DFT results

PdNiSi2 [Pmn21] was studied in LDA, where its crystallographic density Dx equals 7.069 g/cc, its mean nearest-neighbor separation equals 2.315 Å, its cell length a equals 3.384 Å, its unit-cell edge length b equals 5.323 Å, its cell parameter along the c axis equals 5.772 Å and its average distance from the Si site to its 8 nearest neighbors equals 2.479 Å.
Within PBE, CuAl [P4/mmm] (remark: without LO-TO splitting) is found to have a highest optical phonon frequency at Γ of 249 1/cm.
Sc2PBr [P4/mmm] (at a pressure of 4 GPa) was studied in rSCAN, where its density of electronic states g(E) within roughly 0.2 eV on either side of the Fermi level equals 1.112 states/eV per atom and its average electron speed at the Fermi level equals 2.796 10⁵ m/s.
Within MACE-MPA-0 (machine-learned potential), In6PAs5 [P3m1] is found to have a lowest zone-center optical phonon frequency (negative if imaginary) of 28.05 1/cm.
hcp Hf [P63/mmc] (biaxial ε∥ = +0.75%, (10-10) plane) was studied in r²SCAN (remark: without LO-TO splitting), where its highest optical phonon frequency at Γ equals 88 1/cm.
Within GFN1-xTB (tight binding), osbornite (TiN) (biaxial ε∥ = -1%, (001) plane) is found to have a lowest zone-center optical phonon frequency (negative if imaginary) of 263.2 1/cm.
LaAlO3 [Imma] (biaxial ε∥ = +2.4%, (001) plane) was studied in PBE, where its V/N equals 11.6 Å^3/atom. As measured, unstrained LaAlO3 (Pm-3m) has a volume of 11.08 Å³/atom (diffraction).
Within revPBE, TiNi3 [Pm-3m] (using the FeNi3 cell parameters) (remark: doubtful) is found to have a density of electronic states g(E) within roughly 0.2 eV on either side of the Fermi level of 0.226 states/eV per atom.
Within rSCAN, hexagonal WN [P-6m2] is found to have a density of electronic states g(E) within roughly 0.2 eV on either side of the Fermi level of 0.506 states/eV per atom and an average electron speed at the Fermi level of 7.147 10⁵ m/s.
Sc2ZrAs2S2 [Pmmm] was studied in SevenNet-l3i5 (machine-learned potential), where its lowest zone-center optical phonon frequency (negative if imaginary) equals 49.49 1/cm.
cubic ReO3 [Pm-3m] was studied in MACE-MPA-0 (machine-learned potential), where its lowest zone-center optical phonon frequency (negative if imaginary) equals 229.7 1/cm.
Within PBEsol, TeMoO6 [P4mm] is found to have a CBM effective mass of 0.34 m0.
CoAgCu3 [I4mm] (biaxial ε∥ = -0.8%, (001) plane) was studied in PBEsol, where its magnetic moment per atom equals 0.32 μ_B/atom.
rock-salt CsBr was studied in PBE0, where its computed VBM–CBM gap equals 6.33 eV. In experiments on CsBr (CsCl type, Pm-3m), the band gap is 7.3 eV (mostly low-temperature values).
CoPt2RuSi4 [Pm] was studied in r²SCAN, where its magnetic moment per atom equals 0.03 μ_B/atom.
Within PBEsol, La2MnAlO6 [P4/mmm] (at a pressure of 16 GPa) is found to have a cell length a of 3.706 Å, a cell parameter along the c axis of 7.418 Å, a crystallographic density Dx of 7.428 g/cc, a mean nearest-neighbor separation of 1.999 Å, a d_min(Mn–first shell) of 1.853 Å and a maximum first-shell Mn–neighbour separation r_max of 1.878 Å.
Within optB88-vdW, Ni6GaSi [P4/mmm] ([110] axis strained uniaxially by -1%) is found to have a density of electronic states g(E) within roughly 0.2 eV on either side of the Fermi level of 0.916 states/eV per atom.
PdCoO2 delafossite (at a pressure of 3 GPa) was studied in optB88-vdW, where its density of electronic states g(E) within roughly 0.2 eV on either side of the Fermi level equals 0.180 states/eV per atom and its average electron speed at the Fermi level equals 4.732 10⁵ m/s.
Ga2Al4PAs5 [P3m1] was studied in GFN1-xTB (tight binding), where its elastic tensor component C44 equals 24.47 GPa, its isotropic Poisson ratio (VRH) equals 0.295, its empirically estimated Vickers hardness equals 4.624 GPa, its polycrystalline P-wave velocity equals 5.094 km s⁻¹, its aggregate shear-wave velocity VS equals 2.748 km s⁻¹ and its θD from elastic constants equals 324.5 K.
ordered Ta1.6Nb0.4Ge [C2/m] was studied in WC, where its computed VBM–CBM gap equals 0.00 eV.
MgCu2SnS4 [I-4] ([001] axis strained uniaxially by +0.75%) was studied in GLLB-SC, where its computed minimum direct band gap equals 1.494 eV. As measured, MgCu2SnS4 (I-4) has a band gap of 1.55 eV (film, optical absorption).
Within PBEsol, Hg2CuSn [Fm-3m] (using the Rh2CuSn cell parameters) is found to have a density of electronic states g(E) within roughly 0.2 eV on either side of the Fermi level of 0.423 states/eV per atom and an average electron speed at the Fermi level of 10.98 10⁵ m/s.
A 2D form of VSSe (biaxial in-plane strain ε = -1%) was studied in PW91, where its largest local magnetic moment (spin contribution) equals 0.880 Bohr magnetons.
ordered In0.25Ga0.25Al0.5N [P3m1] ([1-100] axis strained uniaxially by +0.5%) was studied in GLLB-SC, where its computed minimum direct band gap equals 2.389 eV.
KAlNb2O6 [P4/mmm] was studied in vdW-DF2, where its density of electronic states g(E) within roughly 0.2 eV on either side of the Fermi level equals 0.210 states/eV per atom.
WTcO6 [P4/mmm] (using the ReTcO6 cell parameters) was studied in LAK, where its density of electronic states g(E) within roughly 0.2 eV on either side of the Fermi level equals 0.200 states/eV per atom.
Within PW91, Mn3Sn [P63/mmc] (spins ferromagnetic) is found to have a density of electronic states g(E) within roughly 0.2 eV on either side of the Fermi level of 0.852 states/eV per atom, a near-EF spin polarization of 2.00 % and a largest local magnetic moment (spin contribution) of 1.687 Bohr magnetons. Experiment gives Mn3Sn (hexagonal, AB-stacked breathing kagome, P63/mmc) an ordered moment of 3 μB (for Mn, neutron diffraction).
Within LDA, ordered PTa0.5Nb0.5O4 [I-4m2] (using the B2TaNbO8 cell parameters) is found to have a computed VBM–CBM gap of 0.00 eV.
CdMnS2 [P3m1] was studied in PBE (remark: not the ground state), where its V/N equals 24.1 Å^3/atom.
Within MACE-MPA-0 (machine-learned potential), PbGe2SiO8 [C2] is found to have an arithmetic mean of the Voigt and Reuss shear moduli of 17.48 GPa and a polycrystalline Young's modulus (Hill) of 37.52 GPa.
CuAu-ordered In0.5Ga0.5Sb [P-4m2] was studied in rSCAN, where its V/N equals 32.1 Å^3/atom.
Within rev-vdW-DF2, ordered W0.75Mo0.25Te2 [Pmm2] (biaxial ε∥ = -1.5%, (010) plane) is found to have a cell length a of 3.483 Å, a unit-cell edge length b of 14.21 Å, a cell parameter along the c axis of 6.033 Å, a crystallographic density Dx of 9.280 g/cc, a mean nearest-neighbor separation of 2.726 Å and a d_min(Mo–first shell) of 2.723 Å.